First-principles data

Crystal	Symmetry	Case	Functional	Result	experiment
orthorhombic CaLiO4V	Cmcm, no. 63	-	HSE06	computed band gap E_g 5.24 eV	-
orthorhombic B2BeC2	Pmmn, no. 59	-	a learned potential, quasi-harmonic to first order, on a structure that the potential relaxed and DFT didn't	orientationally averaged coefficient of linear thermal expansion α at 300 K from a machine-learned interatomic potential 3.2 10⁻⁶/K; average coefficient of linear thermal expansion between 300 and 1000 K from a machine-learned interatomic potential 5.6 10⁻⁶/K; average Grüneisen parameter at 300 K from a machine-learning potential 0.70; thermal pressure coefficient αK_T at 300 K (MLIP) 1.65 MPa/K; a-axis CTE at 300 K (MLIP) 7.6 10⁻⁶/K; linear thermal expansion coefficient along the b axis at 300 K from a machine-learned potential 1.0 10⁻⁶/K	-
tetragonal BaSbTe2	P4/mmm, no. 123	wavelength: 633, thickness: 10	PBEsol	CIE 1976 a,b chroma 11; α_sol (flat surface) 35 %; visible light transmission (VLT) at 10 nm film thickness 37 %; hyperbolic window width ΔE 0.00 eV; reflectance contrast between polarisations at 633 nm 8 points	-
tetragonal LuPd2Pt	P4/mmm, no. 123	-	r2SCAN	room-temperature resistivity 9.3 μΩ-cm	-
Rb2W4O13	Cmm2	-	HSE06	computed band gap E_g 3.58 eV	-
rhombohedral F6Mg2NaRb	R3, no. 146	-	r2SCAN	atomic volume 12.6 Å3/atom	-
LuYMg2Hg4	P4/mmm	-	r2SCAN	room-temperature resistivity 10.7 μΩ-cm	-
α-GeS	-	-	HSE06	atomic volume 21.9 Å3/atom	volume 20.54 Å³/atom (diffraction)
trigonal SSeZr	P3m1, no. 156	temperature: 300, bands: hse06, carriers: electrons, doping: 19	strained cells' stresses (r2SCAN+rVV10)	longitudinal modulus used as AMSET input 68 GPa	-
orthorhombic CrN3Th2	Immm, no. 71	-	r2SCAN	calculated density 10.55 g/cc; E_hull (compound itself excluded from the hull) -83 meV/atom; cohesive energy of the solid 6.57 eV/atom; density of states at the Fermi level 0.12 per eV per atom	density 10.623 g/cm³ (U2CrN3 type, X-ray density)
cubic BiCoTh	F-43m, no. 216	temperature: 300	Boltzmann equation in PET-MAD, on a structure that the potential relaxed and DFT didn't	mean phonon thermal conductivity κ_ph at 300 K from the Peierls-Boltzmann equation with a learned interatomic potential 7.14 W/m·K; largest eigenvalue of the κ_l tensor at 300 K (MLIP + BTE) 7.14 W/m·K; κ_L along the lowest-κ direction at 300 K (MLIP, BTE) 7.14 W/m·K; ratio of largest to smallest principal lattice thermal conductivity at 300 K from the phonon Boltzmann equation with a machine-learnt potential 1.00; isotropic average of κ_l at 300 K in the absence of isotopic disorder (MLFF-based Boltzmann transport calculation) 7.14 W/m·K; average fractional linewidth Γ/ω at T = 300 K from the phonon BTE with an ML potential 1.9 %	-
rhombohedral InSiTe3	R-3, no. 148	-	DD-r2SCANH with spin-orbit coupling	DD-r²SCANH E_g(min. direct) − E_g(fundamental) 0.03 eV	-